First-principles data

| crystal | symmetry | case | method | remark | result | measured |
|---|---|---|---|---|---|---|
| orthorhombic Lu7CsSe11 | Cmce | - | hybrid DFT (HSE06) | - | mean atomic volume 29 Å3/atom | volume 28.19 Å³/atom (293 K, diffraction) |
| 1T-ZrS2 | P-3m1 | - | rev-vdW-DF2 | - | lattice constant a 3.657 angstrom; c lattice constant 5.820 angstrom | a = 3.68, c = 5.85 Å (CdI2 type) |
| monoclinic BiVO8Se2 | P21/c | - | PBE0 | - | computed E_g 4.6 eV | - |
| B2 RuSc | Pm-3m | - | vdW-DF2 | - | mean atomic volume 18 Å3/atom | volume 16.43 Å³/atom (diffraction) |
| alpha-calcium difluoride | - | - | DFT (PBE) | - | Γ-point TO mode frequency 228 1/cm | zone-centre TO phonon 259 cm⁻¹ (fluorite, single crystal, infrared) |
| NaIn(TeO3)2 | Pbca | - | r2SCAN, corrected for spin-orbit coupling | - | heat of formation -1.4 eV atom⁻¹ | - |
| trirutile zinc tantalate | - | - | DFT (LDA) | - | electronic dielectric constant 5.69 | - |
| olivine-type lithium nickel phosphate | - | - | vdW-DF2 | - | Ni spin magnetic moment m_s 1.58 μB | ordered moment 2.2 μB (for Ni, give or take 0.2, at 5 K, by neutron diffraction, on a single crystal) |
| rutile zinc(II) fluoride | - | - | revTPSS | without LO-TO splitting | highest Γ-point phonon frequency 500 1/cm | highest zone-centre phonon 522 cm⁻¹ (rutile, single crystal, B2g mode) |
| demicheleite-(I) (BiSI) | Pnma | - | vdW-DF3-opt2 | - | heat of formation -0.5 eV atom⁻¹ | formation enthalpy -121.7 kJ/mol (powder, 298 K, EMF of concentration cells) |
| tetragonal copper zinc tin sulphide (Cu2ZnSnS4) | I-4 | - | rVV10 | - | mean atomic volume 21 Å3/atom | volume 20.02 Å³/atom (293 K, diffraction) |
| monoclinic YCd4O10B3 | Cm | - | B3LYP | - | lattice constant a 8.009 angstrom; b 15.966 angstrom; c lattice constant 3.522 angstrom; ∠(a, c) 100.42 deg | - |
| cotunnite-type plumbous bromide | - | - | MACE-MPA-0 (a learned potential that was trained on PBE), at its own relaxed structure and not DFT's | - | heat of formation -0.9 eV atom⁻¹ | formation enthalpy -279 kJ/mol (298 K) |
| D022 vanadium trialuminide | I4/mmm | - | revPBE | - | mean atomic volume 15 Å3/atom | - |
| orthorhombic manganese metagermanate (MnGeO3) | Pbca | - | hybrid DFT (HSE06) | - | mean atomic volume 12 Å3/atom | volume 12.20 Å³/atom (diffraction) |
| wurtzite beryllium monoxide | P63mc | r2SCAN-optimized structure | G0W0 and the Bethe-Salpeter equation, for the lowest exciton, which may be dark or indirect | - | computed E_g^opt 10.47 eV | band gap 10.6 eV (wurtzite) |
| orthorhombic gadolinium ferrite (GdFeO3) | Pnma | - | PBE+D3 | - | lattice constant a 5.646 angstrom; b 7.635 angstrom; c lattice constant 5.315 angstrom | a = 5.596, b = 7.656, c = 5.335 Å (powder XRD, on the paper's own axes) |
| rock-salt hafnium(III) nitride | - | - | DFT (PBE) | - | mean atomic volume 12 Å3/atom | volume 11.53 Å³/atom (diffraction) |
| alpha-diiron trioxide | - | - | DFT (r2SCAN) | - | E_coh 5.25 eV atom⁻¹ | cohesive energy 2404.3 kJ/mol, or 4.9838 eV per atom (298 K) |
| α-cuprous azide | - | r2SCAN-optimized structure | DD-RSH-CAM with spin-orbit coupling | - | computed E_g 3.5 eV | band gap 4.17 eV |
| hexagonal Pb3Y5 | P63/mcm | - | MACE-MPA-0 (a learned potential that was trained on PBE), at its own relaxed structure and not DFT's | - | heat of formation -0.6 eV atom⁻¹ | formation enthalpy -519 kJ/mol (give or take 0.037, by direct synthesis calorimetry) |
| K2AgVS4 | Fddd | - | SCAN | - | mean atomic volume 26 Å3/atom | volume 26.18 Å³/atom (diffraction) |
| B1 praseodymium monoarsenide | - | - | revTPSS | - | heat of formation -1.6 eV atom⁻¹ | formation enthalpy -73.4 kcal/mol (NaCl structure) |
| triclinic MnCu6La4S10 | P-1 | r2SCAN-optimized structure | LC-ωPBE | - | computed E_g 7.2 eV | - |